[r2SCAN+D3(BJ)] Sb2Se2Te (R3m), sheet, 1 layer: theoretical band gap = 0.99 eV
[HSE03] ordered In0.5Ga0.5P0.5Sb0.5 (Cm) (remark: doubtful: the step to a band edge, which was taken from another method's bands, may not hold here): theoretical band gap = 0.00 eV
[PBE] AuSn, (10-10) slab, approximately 8 Å thick, with Pd on the outermost Sn sites: theoretical band gap = 0.00 eV
[PBEsol] ordered Mg0.5Cd0.25Zn0.25O (P4mm), (110) face, thickness t = 4.4 Å: theoretical band gap = 1.47 eV
[PBEsol] gamma-TiCu (P4/nmm), (101) surface, 13.8 Å film: theoretical band gap = 0.00 eV
[LDA] WMoN (R3m), (11-20) face, thickness t = 7.2 Å: theoretical band gap = 0.00 eV
[r2SCAN] SrBiO2Cl (Cmcm), (100) face, thickness t = 11.4 Å: theoretical band gap = 2.08 eV; vs measured: bulk SrBiO2Cl (Cmcm): band gap 3.5 eV (powder)
[HSE06@PBE] wurtzite BN, (11-20) face, thickness t = 6.4 Å: theoretical band gap = 5.05 eV; vs measured: bulk BN (hexagonal, P63/mmc): band gap 5.96 eV